Computed values

| Formula | Space group | Case | Functional | Remark | Result | lab value |
|---|---|---|---|---|---|---|
| Ba2Mg4CoPt | Amm2 | 1 + 1 superlattice | optB86b-vdW | - | density of states within about 0.4 eV of the Fermi energy 0.788 states/eV per atom; largest atomic spin magnetic moment 0.003 Bohr magnetons | - |
| cubic LaRuAl3 | Pm-3m | - | PBEsol | - | density of states within about 0.4 eV of the Fermi energy 0.309 states/eV per atom; arithmetic mean of the Voigt and Reuss shear moduli 56.74 GPa; Hill-averaged Young's modulus 142.3 GPa; stiffness matrix element C11 241.0 GPa; stiffness matrix element C12 24.00 GPa; stiffness matrix element C44 35.62 GPa | - |
| Hf2IrPdSi2 | P21/c | 2 + 2 superlattice | HSE06 | - | density of states within about 0.4 eV of the Fermi energy 0.318 states/eV per atom | - |
| tetragonal InCrFCl2 | P4/mmm | - | vdW-DF2 | - | density of states within about 0.4 eV of the Fermi energy 0.173 states/eV per atom; spin polarisation of the electronic states near the Fermi level 99.98 %; largest atomic spin magnetic moment 3.774 Bohr magnetons | - |
| hexagonal TiNbPd4Al2 | P-6m2 | (1+1) SL | MS-PBEl | - | density of states within about 0.4 eV of the Fermi energy 0.543 states/eV per atom | - |
| orthorhombic Ti2Pb | Cmcm | - | LDA | - | density of states within about 0.4 eV of the Fermi energy 1.181 states/eV per atom | - |
| TaNbPd2 | Pmma | 1 + 1 superlattice | PBEsol | - | density of states within about 0.4 eV of the Fermi energy 0.713 states/eV per atom; arithmetic mean of the Voigt and Reuss shear moduli 52.81 GPa; Hill-averaged Young's modulus 146.6 GPa; ν_VRH 0.388; polycrystalline longitudinal elastic wave velocity vl 4.796 km s⁻¹; polycrystalline transverse sound velocity 2.055 km s⁻¹ | - |
| rhombohedral TiCo2Al2 | R3m | - | PBEsol | - | density of states within about 0.4 eV of the Fermi energy 0.996 states/eV per atom; spin polarisation of the electronic states near the Fermi level -15.39 %; largest atomic spin magnetic moment 0.690 Bohr magnetons | - |
| Cu3Au-type VIr3 | - | - | HSE06 | - | density of states within about 0.4 eV of the Fermi energy 0.359 states/eV per atom | - |
| Pt6AgAu | P4/mmm | 3 + 3 superlattice | PBEsol | - | density of states within about 0.4 eV of the Fermi energy 1.009 states/eV per atom | - |
| tetragonal TaRhCu | I4mm | - | r2SCAN | - | density of states within about 0.4 eV of the Fermi energy 0.647 states/eV per atom | - |
| monoclinic CrFeIr2 | P2/m | (2+2) SL | TM | doubtful | density of states within about 0.4 eV of the Fermi energy 0.935 states/eV per atom; spin polarisation of the electronic states near the Fermi level 7.05 %; largest atomic spin magnetic moment 1.870 Bohr magnetons | - |
| rhombohedral Nb2Cd3Ir3 | R-3m | (2+2) SL | r2SCAN | - | density of states within about 0.4 eV of the Fermi energy 0.469 states/eV per atom | - |
| CdRu2P | Cmcm | - | PBEsol | - | density of states within about 0.4 eV of the Fermi energy 0.654 states/eV per atom | - |
| cubic LiCoIrSi | F-43m | (1+1) SL | LDA | - | density of states within about 0.4 eV of the Fermi energy 0.565 states/eV per atom; arithmetic mean of the Voigt and Reuss shear moduli 121.0 GPa; Hill-averaged Young's modulus 309.0 GPa; maximum zone-centre phonon frequency ω_max of the modelled cell 545.4 1/cm; ν_VRH 0.277; polycrystalline longitudinal elastic wave velocity vl 5.977 km s⁻¹ | - |
| rhombohedral Zr3Ta3Ir2 | R32 | - | PBEsol | - | density of states within about 0.4 eV of the Fermi energy 0.799 states/eV per atom | - |
| cubic Laves phase LaAl2 | Fd-3m | - | WC | - | density of states within about 0.4 eV of the Fermi energy 0.607 states/eV per atom | - |
| monoclinic Ta2Si3 | C2/m | - | mTASK | - | density of states within about 0.4 eV of the Fermi energy 0.241 states/eV per atom | - |
| MoCrNi | Imma | - | AM05 | - | density of states within about 0.4 eV of the Fermi energy 1.161 states/eV per atom | - |
| rhombohedral Mo4C3 | R-3m | - | PBEsol | - | density of states within about 0.4 eV of the Fermi energy 0.570 states/eV per atom | - |
| PdPt2NiGe2 | P3m1 | - | BEEF-vdW | - | density of states within about 0.4 eV of the Fermi energy 0.354 states/eV per atom | - |
| orthorhombic MoWBC2 | Imm2 | (1+1) SL | r2SCAN | - | density of states within about 0.4 eV of the Fermi energy 0.431 states/eV per atom | - |
| trigonal Hf3Zr3Ge2N | P-31m | (2+2) SL | r2SCAN | - | density of states within about 0.4 eV of the Fermi energy 0.703 states/eV per atom | - |
| La2CoPdGe4Si2 | P4mm | 2 + 2 superlattice | WC | - | density of states within about 0.4 eV of the Fermi energy 0.350 states/eV per atom | - |
| orthorhombic TaSi2 | Fddd | - | r2SCAN | - | density of states within about 0.4 eV of the Fermi energy 0.253 states/eV per atom; arithmetic mean of the Voigt and Reuss shear moduli 130.1 GPa; Hill-averaged Young's modulus 313.0 GPa; ν_VRH 0.203; polycrystalline longitudinal elastic wave velocity vl 6.222 km s⁻¹; polycrystalline transverse sound velocity 3.798 km s⁻¹ | TaSi2 (P6222): Young's modulus = 357 GPa; TaSi2 (P6422): shear modulus = 151 GPa (295 K, resonant ultrasound spectroscopy), Poisson's ratio = 0.19 (295 K, resonant ultrasound spectroscopy) |
| rhombohedral ZrWSe4 | R3m | (1+1) SL | r2SCAN | - | density of states within about 0.4 eV of the Fermi energy 0.262 states/eV per atom | - |
| tetragonal Hf3Zr3Ru4Ir2 | P4/mmm | (1+1) SL | r2SCAN+rVV10 | - | density of states within about 0.4 eV of the Fermi energy 0.538 states/eV per atom | - |
| orthorhombic Ca2Pt2Zn | Immm | - | HSE06 | - | density of states within about 0.4 eV of the Fermi energy 0.314 states/eV per atom | - |
| tetragonal SrInBi2 | P4/mmm | - | HSE06 | - | density of states within about 0.4 eV of the Fermi energy 0.351 states/eV per atom | - |
| hexagonal Au | P6/mmm | - | HSE06 | - | density of states within about 0.4 eV of the Fermi energy 0.213 states/eV per atom | - |
| Co4Ag2AlSn | P4/mmm | 1 + 1 superlattice | PBEsol | - | density of states within about 0.4 eV of the Fermi energy 0.986 states/eV per atom; spin polarisation of the electronic states near the Fermi level -45.72 %; largest atomic spin magnetic moment 1.004 Bohr magnetons; MAE per atom (> 0 for easy axis) 0.038 meV/atom; magnetocrystalline anisotropy constant K (K > 0 for an easy axis) 0.464 MJ/m³; orbital magnetic moment of the most magnetic element 0.063 Bohr magnetons | - |
| Nb6TlIn | Pm-3 | 1 + 1 superlattice | LDA | - | density of states within about 0.4 eV of the Fermi energy 1.360 states/eV per atom | - |